Simulation summary

Crystal, Symmetry, Functional, Remark, Result, experiment
CsCuZrS3, Cmcm, vdW-DF2, -, volume 26.0 Å³/atom, -
CsCl-type LaAg, Pm-3m, revTPSS, -, isotropic shear modulus 14.9 GPa; isotropic Young's modulus 41.0 GPa; isotropic Poisson's ratio 0.379; elastic constant C11 65.4 GPa; elastic constant C12 51.9 GPa; elastic constant C13 51.9 GPa, "C11 60.3 GPa (270 K, elastic constant measurement), C12 43.2 GPa (270 K, elastic constant measurement)"
ytterbium hexaboride, Pm-3m, BEEF-vdW, -, longitudinal speed of sound 6.79 km/s; transverse speed of sound 3.82 km/s; Debye temperature 534 K, Debye temperature 274 K
antifluorite magnesium silicide, -, vdW-DF-cx, -, lattice constant a 6.351 Å, "a = 6.351 Å (β, cubic, precipitate phase in Al-Mg-Si alloys)"
hexagonal Mn3Ge, -, HSEsol, -, volume 15.5 Å³/atom, -
LaCoGe3, I4mm, r2SCAN+rVV10, -, volume 18.4 Å³/atom, volume 18.67 Å³/atom (diffraction)
ε-tellurium tetraiodide, -, r2SCAN+rVV10, -, volume 42.1 Å³/atom, -
chromium hexacarbonyl, Pnma, r2SCAN+rVV10, -, formation energy -0.77 eV/atom, -
lithium molybdate, R-3, r2SCAN+D3, -, lattice constant a 14.219 Å; lattice constant c 9.490 Å, "a = 14.338, c = 9.588 Å"
AgTaO3, R3c, "HSE06, corrected for spin-orbit coupling", -, calculated least direct gap 3.49 eV, -
zinc telluride, F-43m, PBE0, without LO-TO splitting, highest zone-center phonon 175 cm-1, highest zone-centre phonon 176.8 cm⁻¹ (inelastic neutron scattering at room temperature)
nickel carbonate, R-3c, GGA-PBEsol, -, spin moment of Ni 1.51 μB, "ordered moment 1.9 μB (for Ni, at 4.5 K, by neutron diffraction, on a powder)"
LuCo3B2, P6/mmm, r2SCANh, -, volume 10.7 Å³/atom, volume 10.77 Å³/atom (diffraction)
ilmenite-type sodium bismuthate, -, HSE, -, formation energy -1.09 eV/atom, -
BaCuB2O5, C2, revPBE, in its own antiferromagnetic order, magnetic moment 0.00 μB/atom, -
ytterbium telluride, Fm-3m, r2SCAN+D3, -, elastic constant C33 121 GPa; elastic constant C44 22.4 GPa; elastic constant C66 22.4 GPa, -
bcc vanadium, -, revPBE, -, magnetic moment 0.00 μB/atom, -
MgCu2-type CaAl2, -, revTPSS, -, volume 21.0 Å³/atom, volume 21.49 Å³/atom (diffraction)
indium(I) iodide, Cmcm, MS2, -, volume 36.0 Å³/atom, volume 37.20 Å³/atom (diffraction)
uranium nitride, Fm-3m, GGA-PBE, -, magnetic moment 0.63 μB/atom, -
filled skutterudite LaOs4Sb12, -, r²SCAN, -, lattice constant a 9.367 Å, a = 9.303 Å (X-ray diffraction)
BaZnOS, Cmcm, DFT-LDA, -, volume 18.2 Å³/atom, "volume 19.47 Å³/atom (240 K, diffraction)"
ScNi, Pm-3m, revPBE+D3, -, lattice constant a 3.108 Å, a = 3.171 Å (CsCl type)
LaAl, Cmcm, DFT-LDA, -, lattice constant a 9.301 Å; lattice constant b 7.622 Å; lattice constant c 5.582 Å, -
rock-salt BaO, Fm-3m, DFT-LDA, without LO-TO splitting, highest zone-center phonon 86 cm-1, highest zone-centre phonon 146 cm⁻¹ (infrared TO mode)
YAB (YAB), R32, SCAN, -, longitudinal speed of sound 9.39 km/s; transverse speed of sound 4.95 km/s; Debye temperature 784 K, "Debye temperature 820 K (calorimetric, approximate, from specific heat at 1.5-25 K)"
TlInP2Se6, P-1, HSE, it relaxed far from the starting structure, calculated least direct gap 2.51 eV, -
spinel manganese ferrite, Fd-3m, revPBE+D3, D3 may have made this false, lattice constant a 8.420 Å, a = 8.474 Å (spinel)
ferruccite (sodium tetrafluoroborate), Cmcm, r2SCANh, -, calculated least direct gap 10.50 eV, -
europium titanate, Pm-3m, optB88-vdW, -, spin moment of Eu 6.62 μB, -
uraninite (uranium dioxide), -, revPBE, -, isotropic shear modulus 81.7 GPa; isotropic Young's modulus 214 GPa; isotropic Poisson's ratio 0.310; elastic constant C11 358 GPa; elastic constant C12 104 GPa; elastic constant C13 104 GPa, "shear modulus 85 GPa, Young's modulus 225 GPa (ceramic, 298 K, extrapolated to zero porosity), Poisson's ratio 0.325 (CaF2 type, ceramic), C11 389.3 GPa (experiment of Fritz), C12 121 GPa (single crystal, 300 K)"
alpha-germanium, -, "PET-OMAD, harmonic, on a structure that the potential relaxed and DFT didn't", -, TO phonon at Γ 284 cm⁻¹; LO phonon at Γ 284 cm⁻¹, "zone-centre TO phonon 298 cm⁻¹, zone-centre LO phonon 37 meV (300 K)"